DFT results

formula  space group  case  expt.  functional  volume [Å3/atom]
tetragonal Ti4Ru2NiAl9  No. 99  -  -  HSE12s  14.6
YScAu2Si2  P3m1  -  -  r²SCAN  19.0
trigonal Pd4In3Sn2Sb  No. 156  -  -  PET-OMat-S (machine-learned potential)  22.1
orthorhombic HfCr2N  No. 65  -  -  mBEEF  12.0
rhombohedral Mg4Zn3O7  No. 166  at a pressure of 4 GPa  -  rigid-ion Morse (force field)  9.1
orthorhombic Mg3In2Si3  No. 71  -  -  SG4  19.3
BAl3AsSb3  P3m1  -  -  GGA-PBEsol  25.3
AsSI  P-1  -  -  rVV10  29.7
PdRu6  R-3m  -  -  r²SCAN  13.7
Chevrel-phase Mo3S4  -  -0.75% strain applied along the [1-100] axis  unstrained Mo3S4 (R-3): volume = 18.99 Å³/atom (diffraction)  GGA-PBEsol  18.6
monoclinic Sc2AlGaN4  No. 6  at a pressure of 20 GPa  -  r²SCAN  10.9
MAX-phase V2GaC  -  +2.4% isotropic strain within the (10-10) plane  -  HSEsol  11.7